{"formula": "cubic perovskite BaNbO3", "sg": "Pm-3m", "case": "under biaxial strain of +2% in the (110) plane", "xc": "DFT-HSE06", "density of states within about 0.2 eV of the Fermi energy [states/eV per atom]": 0.176}
{"formula": "Cu2ZnZrSe4", "sg": "I-42m", "xc": "vdW-DF-cx", "volume [Å3/atom]": 23}
{"formula": "gallium sesquisulfide (Ga2S3)", "sg": "I41md", "case": "+1% uniaxial deformation along [001]", "xc": "PBEsol+D3", "harmonic average of the effective mass of holes over crystal directions [m0]": 0.691}
{"formula": "UPtSn", "sg": "P-62m", "case": "+1.5% uniaxial deformation along [1-100]", "xc": "DFT-PBEsol", "computed E_g [eV]": 0.0}
{"formula": "CaO4", "sg": "P2/m", "xc": "rev-vdW-DF2", "volume [Å3/atom]": 13}
{"formula": "ordered Cd0.625Zn0.375S0.875Te0.125", "sg": "Cm", "xc": "CAM-B3LYP", "computed E_g [eV]": 4.6}
{"formula": "manganese metal (Mn)", "sg": "P63/mmc", "case": "at 15 GPa", "xc": "MS2", "density of states within about 0.2 eV of the Fermi energy [states/eV per atom]": 1.126}
{"formula": "FeNi3", "sg": "P4/mmm", "xc": "PET-OMat-S (machine-learned potential)", "remark": "not the ground state", "volume [Å3/atom]": 11, "expt.": "FeNi3 (Pm-3m): volume = 11.14 Å³/atom (diffraction)"}
{"formula": "pyrochlore bismuth pyrostannate", "case": "under biaxial strain of +2% in the (110) plane", "xc": "DFT-PBEsol", "electron band mass [m0]": 0.38}
{"formula": "ZrPt2Ge3", "sg": "I4/mmm", "xc": "DFT-r2SCAN", "volume [Å3/atom]": 18}
{"formula": "cubic antiperovskite Ca3GeO", "case": "at 2 GPa", "xc": "WC", "volume [Å3/atom]": 20, "expt.": "Ca3GeO (Pm-3m) at ambient pressure: volume = 21.14 Å³/atom (diffraction)"}
{"formula": "Ta3MoO8", "sg": "I4/mmm", "xc": "SevenNet-l3i5 (machine-learned potential)", "ν_H": 0.395, "aggregate compressional wave velocity V_P [km s⁻¹]": 6.022, "shear sound speed (polycrystalline) [km s⁻¹]": 2.511, "Debye temperature from elastic constants [K]": 384.4}
{"formula": "Ba2Zn2PAsO", "sg": "Cm", "xc": "DFT-PBEsol", "volume [Å3/atom]": 21}
{"formula": "ScB6As7", "sg": "R3", "xc": "GFN1-xTB (tight binding)", "remark": "without LO-TO splitting", "top zone-centre optical mode [cm⁻¹]": 731}
{"formula": "FeRh2In3", "sg": "P4/mmm", "xc": "DFT-PBEsol", "remark": "not the ground state", "volume [Å3/atom]": 16}
{"formula": "ordered W0.25Mo0.75", "sg": "P2/m", "case": "+0.75% uniaxial deformation along [001]", "xc": "EAM (force field)", "volume [Å3/atom]": 16}